| compound | space group | system | functional | result | observed |
|---|---|---|---|---|---|
| Zr₃Ni₃Sb₄ (110) | I4̄3d, no. 220 | spin polarization neglected | DFT-r2SCAN | surface energy 1.3 J/m2 | - |
| Ba₅Nb₄O₁₅ | P3̄m1, no. 164 | - | r2SCAN+rVV10 | volume 14 Å³/atom | volume 14.28 Å³/atom (298 K, diffraction) |
| Tl₂HgSnS₄ (110) | I4̄2m, no. 121 | - | r2SCAN+rVV10 | ionization energy 4.5 eV | - |
| ordered Mg₀.₄Cd₀.₆Se | Cmc2₁, no. 36 | temperature: 300 | DFT-r2SCAN | lattice thermal conductivity in its best direction at 300 K by the Boltzmann equation in r2SCAN 4.49 W/(m K); mean lattice thermal conductivity with one isotope of each element at 300 K by the Boltzmann equation in r2SCAN 3.77 W/(m K); share of the heat-carrying phonons' scattering that is by four-phonon collisions at 300 K by the Boltzmann equation in r2SCAN 16.1 %; free path beyond which half of the heat is carried at 300 K by the Boltzmann equation in r2SCAN 155.3 nm; lattice thermal conductivity along a at 300 K by the Boltzmann equation in r2SCAN 3.20 W/(m K); lattice thermal conductivity along b at 300 K by the Boltzmann equation in r2SCAN 3.42 W/(m K) | - |